DFT results

LDA predicts that ScZr$_2$C$_3$ (I4/mmm) (biaxial ε$_∥$ = +3%, (110) plane) has a calculated energy band gap of 0.00 eV.
GGA-PBE predicts that ordered Hf$_{0.5}$Ti$_{0.5}$ (Cmmm) has a density of 9.426 g/cm³, an average nearest-neighbour interatomic distance of 2.947 Å, a cell parameter a of 3.115 Å, a lattice constant b of 5.116 Å, a length of lattice vector c of 5.004 Å and an avg. NN distance at the Ti site (10 neighbors) of 3.000 Å.
PET-OMAD-S (machine-learned potential) gives SrCa$_2$F$_6$ (I4/mmm) a volume per atom of 14.1 A^3/atom.
GGA-PBE gives HfWCo (Fmmm) a density of states within about 0.2 eV of the Fermi energy of 0.806 states/eV per atom.
PET-OMat-S (machine-learned potential) gives Ge5C3 (P3m1) a ΔH$_f$ of 0.52 eV atom⁻¹.
r²SCAN+rVV10 gives W2MoCrN4 (P-3m1) (remark: doubtful: the average over energy may be far from the value at the Fermi level itself, and can even change the other way) a density of states within about 0.2 eV of the Fermi energy of 0.436 states/eV per atom.
GGA-PBEsol predicts that a two-dimensional crystal of In$_6$SSe$_2$Te$_6$ (remark: doubtful) has a vacuum work function of 5.20 eV.
PW91 gives ordered CdSe$_{0.5}$Te$_{0.5}$ (P3m1) (biaxial ε$_∥$ = +1.6%, (0001) plane) a calculated energy band gap of 0.28 eV.
B3LYP predicts that Ba$_2$ZrTiO$_6$ (Fm$\bar{3}$m) (biaxial ε$_∥$ = +1.5%, (001) plane) has a calculated lowest direct bandgap of 4.112 eV.
PET-OMat-S (machine-learned potential) predicts that Ta$_2$Hf$_3$Si (P6$_3$/mmc) has a bulk modulus of 133 GPa.
PW91 predicts that cubic RbPbCl$_3$ has a calculated energy band gap of 2.07 eV.
r²SCAN gives CdSnO$_3$ (R32) (biaxial ε$_∥$ = +3%, (0001) plane) a CBM effective mass of 0.17 m₀.
vdW-DF-cx gives TiFe3O6 (R3) a density of states within about 0.2 eV of the Fermi energy of 0.614 states/eV per atom, a spin polarization ratio near the Fermi energy of -61.44 % and a largest local spin magnetic moment μ$_{spin}$ of 3.553 Bohr magnetons.
GGA-PBEsol gives Sc$_2$GeHfO$_7$ (Cm) a volume per atom of 13.5 A^3/atom.
r²SCAN gives Ag a volume per atom of 17.4 A^3/atom. Experimentally, Ag (Fm-3m) has a volume of 17.05 Å³/atom (293 K, diffraction).
GGA-PBE gives GaAl$_2$P$_3$ (P3m1) (in the GaAl$_2$As$_3$ lattice) (remark: doubtful) an average ε$_∞$ of 9.774.